Simulation summary

Compound & Symmetry & Method & Volume by a learned potential, on a structure that it relaxed and DFT didn't [Å³ per atom] & Formation energy by a learned potential, on a structure that it relaxed and DFT didn't [eV per atom] & Energy above rivals by a learned potential, on a structure that it relaxed and DFT didn't [meV per atom] & expt. \\
\hline
OsBeSi & Pnma & a learned potential, on a structure that the potential relaxed and DFT didn't & 11.29 & -0.425 & 56 & - \\
Ba3As & P63/mmc & a learned potential, on a structure that the potential relaxed and DFT didn't & 54.74 & -0.585 & 225 & - \\
Hf2SeS2 & C2/c & a learned potential, on a structure that the potential relaxed and DFT didn't & 21.17 & -1.580 & 132 & - \\
CsCu3S3 & P6322 & a learned potential, on a structure that the potential relaxed and DFT didn't & 31.13 & -0.378 & 189 & - \\
Cs2KPtGe4 & Pmmn & a learned potential, on a structure that the potential relaxed and DFT didn't & 32.65 & -0.235 & 72 & - \\
boron oxide (B2O3) & C2 & a learned potential, on a structure that the potential relaxed and DFT didn't & 13.94 & -2.633 & 53 & B2O3 (P3121): volume 9.05 Å³/atom (diffraction); B2O3 (phase not stated): formation enthalpy -1273.5 kJ/mol (298.15 K) \\
Hf2W3Zn & R-3m & a learned potential, on a structure that the potential relaxed and DFT didn't & 17.58 & -0.015 & 150 & - \\
TiReTc2 & Fm-3m & a learned potential, on a structure that the potential relaxed and DFT didn't & 14.55 & -0.263 & 30 & - \\
ZnBeB2O5 & P21/c & a learned potential, on a structure that the potential relaxed and DFT didn't & 9.04 & -2.610 & 47 & - \\
RbHf2B3O9 & R-3c & a learned potential, on a structure that the potential relaxed and DFT didn't & 13.31 & -3.096 & 92 & - \\
CsLi3Bi2 & P63/mmc & a learned potential, on a structure that the potential relaxed and DFT didn't & 29.54 & -0.492 & 90 & - \\
Li2Nb2N3H & R-3m & a learned potential, on a structure that the potential relaxed and DFT didn't & 10.07 & -0.866 & 147 & - \\
NaOH3S & Cc & a learned potential, on a structure that the potential relaxed and DFT didn't & 14.69 & -0.976 & -1 & - \\
Nb3As2Se5 & I-43m & a learned potential, on a structure that the potential relaxed and DFT didn't & 18.67 & -0.810 & 18 & - \\
LiPt2Be & P4/mmm & a learned potential, on a structure that the potential relaxed and DFT didn't & 11.51 & -0.647 & 31 & - \\
HoCoPd6 & Fm-3m & a learned potential, on a structure that the potential relaxed and DFT didn't & 15.35 & -0.442 & 46 & - \\
Hf2Mo2ReCu & C2/m & a learned potential, on a structure that the potential relaxed and DFT didn't & 16.80 & -0.142 & 76 & - \\
YSc5Pd4 & P4/mmm & a learned potential, on a structure that the potential relaxed and DFT didn't & 19.66 & -0.730 & 57 & - \\
ScIrH & P4/mmm & a learned potential, on a structure that the potential relaxed and DFT didn't & 11.74 & -0.733 & 75 & - \\
TiGeSi & Cmcm & a learned potential, on a structure that the potential relaxed and DFT didn't & 15.02 & -0.443 & 29 & - \\
RbPtTl & P4/nmm & a learned potential, on a structure that the potential relaxed and DFT didn't & 33.63 & -0.056 & 72 & - \\
Na4B2O5 & C2/c & a learned potential, on a structure that the potential relaxed and DFT didn't & 11.13 & -2.358 & -13 & - \\
Sc3BeAl3Ge2 & P-62m & a learned potential, on a structure that the potential relaxed and DFT didn't & 16.71 & -0.586 & 17 & - \\
Zr3Pd2C & P4132 & a learned potential, on a structure that the potential relaxed and DFT didn't & 16.42 & -0.598 & 220 & - \\
Zr3Nb2BeSi3 & P63/mcm & a learned potential, on a structure that the potential relaxed and DFT didn't & 16.36 & -0.714 & 69 & - \\
antimony trioxide (Sb2O3) & Cc & a learned potential, on a structure that the potential relaxed and DFT didn't & 16.29 & -1.460 & 27 & Sb2O3 (Fd-3m): volume 17.34 Å³/atom (diffraction); Sb2O3 (phase not stated): formation enthalpy -164.9 kcal/mol (298 K) \\
CoB2N2 & P3m1 & a learned potential, on a structure that the potential relaxed and DFT didn't & 7.02 & -0.882 & 184 & - \\
Sr2YCu3O6 & C2/m & a learned potential, on a structure that the potential relaxed and DFT didn't & 12.55 & -2.148 & 75 & - \\
ScNiOsH6 & F-43m & a learned potential, on a structure that the potential relaxed and DFT didn't & 7.61 & -0.192 & 80 & - \\
Pd2AuH2 & I4/mmm & a learned potential, on a structure that the potential relaxed and DFT didn't & 10.08 & -0.032 & 48 & - \\
HfWC2 & R-3m & a learned potential, on a structure that the potential relaxed and DFT didn't & 11.19 & -0.534 & 116 & - \\
Li2Cu2S2Cl & P63mc & a learned potential, on a structure that the potential relaxed and DFT didn't & 17.07 & -0.975 & 93 & - \\